Simulation summary

At the HSE level, trigonal ordered Mg0.75Cd0.25O (P3m1) (on the lattice of Mg3ZnO4) shows a computed minimum direct band gap of 2.735 eV.
At the r2SCAN+D3(BJ) level, hexagonal Mg4Nb2O9 (P63/m) shows a formation energy from the elements of -2.97 eV per atom. In experiments on Mg4Nb2O9 (P-3c1), the formation enthalpy is -4424 kJ/mol (powder, DSC heat of reaction of MgO with Nb2O5).